Calculated properties

| compound | symmetry | system | method | result | lab value |
|---|---|---|---|---|---|
| hexagonal BaAlBO3F2 | P-62c, hexagonal | -0.75% [0001] uniaxial strain | DFT-r2SCAN | mean transverse normal strain 0.127 % | - |
| trigonal HfSSe | P3m1, trigonal | - | PBE+D3(BJ) | theoretical smallest valence-to-conduction band gap at the same k-point 1.574 eV | - |
| ordered W0.5Mo0.5Te2 | - | 2D sheet, uniaxial ΔL/L0 = +1.5% along the in-plane direction orthogonal to a shortest lattice vector | DFT-PBEsol | E_vac − E_CBM 3.73 eV | - |
| monoclinic Ga4HfO8 | C2/m, monoclinic | - | DFT-PBEsol | electron effective mass m* 0.31 m₀ | - |
| orthorhombic Cs2Sn2Br3I3 | Pmmm, orthorhombic | biaxially strained by -1.5% in the (001) plane | DFT (LDA) | theoretical band-gap energy 0.00 eV | unstrained Cs2Sn2Br3I3 (alloy, Pm-3m): band gap 1.56 eV (diffuse reflectance) |
| trigonal PtSiCSn | P3m1, trigonal | +1.5% biaxial (0001) strain at constant perpendicular cell length | rev-vdW-DF2 | density of states within about 0.2 eV of the Fermi energy 0.333 states/eV per atom; strain energy Es 4.923 meV per atom; mean in-plane stress σ∥ (positive = tensile) 3.175 GPa | - |
| Ba2AlTaO6 | P4/mmm | - | SevenNet-0 (machine-learned potential) | single-crystal elastic constant C44 111.0 GPa | - |
| tetragonal MnFe3PdNi3 | P4mm, tetragonal | -1% [110] uniaxial strain | DFT-PBE | unit-cell parameter a 2.612 Å; unit-cell parameter c 14.31 Å; theoretical density 8.590 g cm⁻³; mean nearest-neighbour distance 2.525 Å; shortest Pd–neighbor distance in the first coordination shell 2.612 Å; longest Pd bond length in the first coordination shell 2.746 Å | - |
| MgSn2O3 | Cmc21 | - | DFT-PBEsol | heat of formation -1.76 eV atom⁻¹ | - |
| orthorhombic ScFeF5 | Cmcm, orthorhombic | - | PBE+U | largest atomic spin magnetic moment 3.790 Bohr magnetons | - |
| PtPdNi2Ge4 | Pm | -1% uniaxial strain along [001] | DFT-PBE | density of states within about 0.2 eV of the Fermi energy 0.298 states/eV per atom; strain energy Es 0.543 meV per atom; uniaxial normal stress (compression negative) -1.138 GPa | - |
| InCrO3 | Pna21 | spins ferromagnetic | DFT-HSE06 | net magnetic moment μ 0.60 μB/atom | - |